cubic perovskite barium metasilicate by hybrid DFT (HSE06) -> mean electron effective mass 0.26 m_e
orthorhombic rubidium magnesium cadmium phosphide RbMg<sub>3</sub>CdP<sub>3</sub> (space group Pmm2) by PET-OMat-S (machine-learned potential) -> lowest optical phonon at the zone centre (negative if imaginary) 35.86 cm⁻¹
tetragonal Pt-Pd-Ni compound PtPd<sub>3</sub>Ni<sub>4</sub> (space group I4/mmm), +3% biaxial strain in the (001) plane by DFT-PBEsol -> volume 13 Å³/atom
Ti3Co3IrAl (space group C2221) by DFT-PBEsol -> computed band gap 0.0 eV
hexagonal Ta-Ni compound TaNi<sub>7</sub> (space group P-6m2) by MACE-MPA-0 (machine-learned potential) -> lowest optical phonon at the zone centre (negative if imaginary) 92.88 cm⁻¹
CoPS3 (space group C2/m) by r2SCAN+rVV10 -> density 3.547 g/cm³, mean distance to the nearest neighbour 2.116 Å, lattice constant a 5.733 Å, lattice constant b 9.920 Å, lattice constant c 6.414 Å, β of the conventional cell 107.2 °; vs lab value: a = 5.897, b = 10.216, c = 6.664 Å (monoclinic layered, single crystal, 250 K, single-crystal neutron diffraction, on the paper's own axes)
Sc4SbTe3 (space group Cmmm) by DFT (r2SCAN) -> density of states within about 0.4 eV of the Fermi level 0.630 states/eV per atom
Cd4Hg3S6Se (space group R3m) by PET-OMat-S+D3(BJ) (machine-learned potential) (remark: without LO-TO splitting) -> highest zone-center phonon frequency 290 cm-1
trigonal Br<sub>6</sub>CaRbSb (space group P-31m) by PBEsol0 (remark: doubtful: it includes the strain energy of another functional's geometry) -> energy relative to the P312 order 68.05 meV/atom
cubic Nb-Cr-Ru compound Nb<sub>2</sub>CrRu (space group Fm-3m) by SevenNet-l3i5 (machine-learned potential) -> formation energy -0.2 eV/atom
tetragonal Au<sub>2</sub>BeGeO<sub>4</sub> (space group I-4) by hybrid DFT (HSE06) -> volume 12 Å³/atom
tetragonal Fe-Co-In compound FeCo<sub>2</sub>In (space group P4/mmm) by DFT (LDA) -> computed band gap 0.0 eV
trigonal Pt<sub>2</sub>S<sub>3</sub>Se<sub>3</sub>Sn (space group P3m1), -1.6% biaxial strain in the (0001) plane by r2SCAN+D3(BJ) -> hole mass (harmonic mean over directions) 0.881 m_e, energy relative to the unstrained cell 6.527 meV/atom, mean in-plane stress, positive in tension -3.101 GPa
tetragonal Fe-Pt-Ga compound FePt<sub>2</sub>Ga (space group I4/mmm), +2% uniaxial strain along [001] by optB88-vdW -> net magnetic moment 0.8 μB/atom
orthorhombic AsKO<sub>6</sub>Ti<sub>2</sub> (space group Amm2), at 6 GPa by DFT-PBEsol -> hole mass (harmonic mean over directions) 1.590 m_e
monoclinic Fe-Pd compound Fe<sub>3</sub>Pd<sub>4</sub> (space group C2/m) by DFT (LDA) -> net magnetic moment 1.4 μB/atom